- L21 YCu2In: DFT-r2SCAN (remark: without LO-TO splitting) highest zone-center phonon frequency 191 cm-1
- LiO in P-6m2, at 12 GPa: PET-OMAD-S (machine-learned potential) volume 7.3 Å³/atom; vs experiment: LiO (P63/mmc) at ambient pressure: volume 8.37 Å³/atom (diffraction)
- KIrTe2 in P-3m1: SevenNet-l3i5 (machine-learned potential) elastic constant C44 13.52 GPa, Poisson's ratio (Hill average) 0.317, longitudinal speed of sound in a polycrystal 3.097 km/s, transverse speed of sound in a polycrystal 1.603 km/s, elastic Debye temperature 174.0 K
- YSc2AlN4 in Pmmm: DFT-r2SCAN lowest optical phonon at the zone centre (negative if imaginary) -195.6 cm⁻¹
- Sc2AlN3 in Immm, -1.5% uniaxial strain along [001], other dimensions held: DFT-HSE06 calculated smallest direct gap 2.881 eV, energy relative to the unstrained cell 3.860 meV/atom, uniaxial stress, positive in tension -7.752 GPa
- WMoRhAg in Pmmm: MACE-MPA-0 (machine-learned potential) bulk modulus 246 GPa
- HgBe3STe3 in Amm2: r2SCAN+rVV10 formation energy -0.47 eV/atom
- NbV2Mo3 in C2/m: HISS calculated band gap 0.00 eV
- TiV2RuN2 in Imm2: DFT-PBEsol (remark: without LO-TO splitting) highest zone-center phonon frequency 694 cm-1
- rock-salt CdO, -1.5% biaxial strain in the (110) plane: MS2 calculated band gap 0.00 eV; vs experiment: unstrained CdO (Fm-3m): optical gap 2.5 eV
- AgCuIn in I4mm: DFT-HSE06 lowest optical phonon at the zone centre (negative if imaginary) 105.2 cm⁻¹
- Ta2Zr4C3 in P3m1: SevenNet-0 (machine-learned potential) lowest optical phonon at the zone centre (negative if imaginary) 37.11 cm⁻¹
- L12 MnPt3 in Pm-3m, +1.6% biaxial strain in the (110) plane: WC calculated band gap 0.00 eV
- ZnGeN2 in I-42d, -0.5% biaxial strain in the (001) plane: DFT-HSE06 calculated band gap 3.05 eV; vs experiment: unstrained ZnGeN2 (Pna21): band gap 3.2 eV
- KMnSe2 in I-4m2: DFT-HSE06 (remark: doubtful: it relaxed to a cell whose proportions differ from the given one's by over 8%) formation energy -0.90 eV/atom
- CoAs2 in P21/c, +1% uniaxial strain along [010]: DFT-r2SCAN (remark: without LO-TO splitting) highest zone-center phonon frequency 319 cm-1